Simulation summary

GGA-PBEsol predicts that orthorhombic Ru4NiCu3Al8 in Amm2 has a density of states within about 0.4 eV of the Fermi level of 0.354 states/eV per atom.
r²SCAN gives orthorhombic PbSn2Se3 in Immm (+1.5% biaxial strain in the (001) plane) a longest distance from Se to its first shell of neighbours of 3.085 Å and a strain normal to the (001) plane of -1.073 %.
GGA-PBEsol predicts that orthorhombic Ti6W5Co in Immm has a density of states within about 0.4 eV of the Fermi level of 1.193 states/eV per atom.
MACE-MPA-0 (machine-learned potential) predicts that rhombohedral Fe2AsI in R3m has a shear modulus (Hill average) of 10.51 GPa, a Young's modulus (Hill average) of 28.78 GPa, an elastic constant C11 of 59.46 GPa, an elastic constant C12 of 37.23 GPa, an elastic constant C13 of 14.88 GPa and an elastic constant C33 of 76.93 GPa.
SevenNet-0 (machine-learned potential) gives trigonal CdCu7S5Se3 in P3m1 an elastic constant C44 of 11.78 GPa, a Poisson's ratio (Hill average) of 0.409, a longitudinal speed of sound in a polycrystal of 4.245 km/s, a transverse speed of sound in a polycrystal of 1.662 km/s and an elastic Debye temperature of 207.6 K.
r2SCAN+rVV10 gives As2Ga2S3Te3 in R3m (+1% biaxial strain in the (0001) plane, other dimensions held) a mean distance to the nearest neighbour of 2.660 Å, a shortest distance from S to its first shell of neighbours of 2.456 Å and a longest distance from S to its first shell of neighbours of 2.779 Å.
PBEsol+SOC predicts that trigonal TiSi3VC5 in P3m1 (on the lattice of TiSi3TaC5) has a net moment of 0.0 μB per atom.
TPSS predicts that trigonal AuPd5Sn6 in P-3m1 has a density of states within about 0.4 eV of the Fermi level of 0.408 states/eV per atom.
In the lab, CoGe (P213) shows a band gap of 0 eV (metallic, no gap). HSE12s gives hexagonal cobalt monogermanide (CoGe) in P6_3/mmc (started as P63/mmc) a calculated band gap of 0.0 eV.
PET-OMat-S (machine-learned potential) predicts that tetragonal V2MoSi2 in P4/mbm has a volume of 14 Å³ per atom.
r²SCAN gives tetragonal Sc4Zr2Al2SiC in I4/mmm (-1.2% uniaxial strain along [100]) a density of states within about 0.2 eV of the Fermi level of 0.444 states/eV per atom, an energy relative to the unstrained cell of 1.193 meV/atom and a uniaxial stress, positive in tension of -1.496 GPa.
PBEsol+SOC predicts that cubic arsenic (As) in Pm-3m has a density of states within about 0.2 eV of the Fermi level of 0.427 states/eV per atom and a mean Fermi velocity of 16.13 10⁵ m/s.
LDA gives C6H5N3OSe in P21 (at 6 GPa) a calculated band gap of 1.9 eV.
HSE gives CaHfN2O8 in P-3 (on the lattice of SrHfN2O8) a calculated smallest direct gap of 5.811 eV.
HSE06+D3 predicts that Zr2TiS4Se2 in P3m1 has a calculated smallest direct gap of 0.782 eV.
GGA-PBEsol predicts that orthorhombic Cs2BeSi in Cmcm has a density of 3.756 g/cm³, a mean distance to the nearest neighbour of 2.839 Å, a lattice constant a of 11.35 Å, a lattice constant b of 7.400 Å, a lattice constant c of 6.380 Å and a mean distance from the Be site to its 2 nearest neighbours of 2.152 Å.